chalcopyrite LiInSe2: calculated and measured properties

### Lattice constant a
| source | value | notes |
|---|---|---|
| DFT (PBEsol) | 5.95 Å | calculated |
| DFT (PBE) | 6.04 Å | calculated |
| HSE06 hybrid DFT | 5.99 Å | calculated |
| r2SCAN meta-GGA | 5.992 Å | calculated |
| lab | 5.807 Å | powder |

### Lattice constant c
| source | value | notes |
|---|---|---|
| HSE06 hybrid DFT | 11.72 Å | calculated |
| DFT (PBEsol) | 11.66 Å | calculated |
| DFT (PBE) | 11.86 Å | calculated |
| r2SCAN meta-GGA | 11.73 Å | calculated |
| lab | 11.81 Å | powder |